ScZrN2 (P4/mmm) by DFT (PBEsol) → V/N 11 Å^3/atom
Ni3AuSn2 (P6/mmm), P6/mmm order with 67% unlike pairs by r2SCAN meta-GGA → density of states within about 0.4 eV of the Fermi energy 0.659 states/eV per atom
monoclinic ZrVS3Se (Pm, no. 6), +1.5% [010] uniaxial strain, lateral dimensions fixed by rVV10 → magnetic moment 0.2 μ_B/atom
hexagonal NbNi2 (P6_3/mmc, no. 194) by CHGNet 0.3.0 (machine-learned potential) → V/N 13 Å^3/atom
rhombohedral GeSi8C (R3m, no. 160) by DFT (PBEsol) → heat of formation 0.2 eV per atom
rutile-type RuO2, under biaxial strain of -0.5% in the (110) plane by r2SCAN meta-GGA → a-axis length 4.478 angstrom, c-axis lattice parameter 3.097 angstrom, crystal density 7.117 g cm⁻³, mean NN distance 1.932 angstrom, minimum first-shell coordination distance d_min of Ru 1.925 angstrom, first-shell Ru bond distance (max.) 1.984 angstrom [measured: unstrained RuO2 (P42/mnm): a = 4.5, c = 3.107 Å; unstrained RuO2 (tetragonal, P42/mnm): density = 6970 kg/m³ (298 K)]
trigonal CsInMo2O8 (P-3m1, no. 164) by HSE06 hybrid DFT → V/N 21 Å^3/atom
orthorhombic Fe3Co3PdNi5 (Pmm2, no. 25), P = 12 GPa by DFT (PBEsol) → calculated band gap 0.0 eV
tetragonal MgY3Al2 (P4/mmm, no. 123) by PET-MAD-S 1.6 (machine-learned potential) → lowest ω_opt(Γ) (< 0 if imaginary) 93.49 cm-1
rhombohedral Cd2In3MnS8 (R-3m, no. 166) by r2SCAN meta-GGA → heat of formation -0.8 eV per atom
cubic ScNiZnAl (F-43m, no. 216) by DFT (PBEsol) → elastic stiffness constant C44 74.51 GPa, VRH Poisson's ratio 0.312, polycrystalline longitudinal elastic wave velocity vl 5.775 km s⁻¹, transverse wave speed cT in a polycrystalline solid 3.017 km s⁻¹, Debye temperature from elastic wave velocities 412.8 K
monoclinic ZnSnAs2 (Cm, no. 8) by PET-MAD-S 1.6 (machine-learned potential) → heat of formation -0.2 eV per atom [measured: ZnSnAs2 (I-42d): formation enthalpy = -58.6 kJ/mol]
monoclinic C6H5NO3 (P2_1/m, no. 11), P = 1 GPa by rVV10 → V/N 9 Å^3/atom [measured: C6H5NO3 (P21/m) at ambient pressure: volume = 9.91 Å³/atom (125 K, diffraction)]
Sr2Pt3LiBi4 (P-4m2) by HSE06 hybrid DFT → heat of formation -0.7 eV per atom
hexagonal RbTlSc2Te4 (P-6m2, no. 187) by GAM → K0 27 GPa
trigonal W5MoN6 (P3m1, no. 156), under biaxial strain of +2% in the (0001) plane by optB88-vdW → V/N 12 Å^3/atom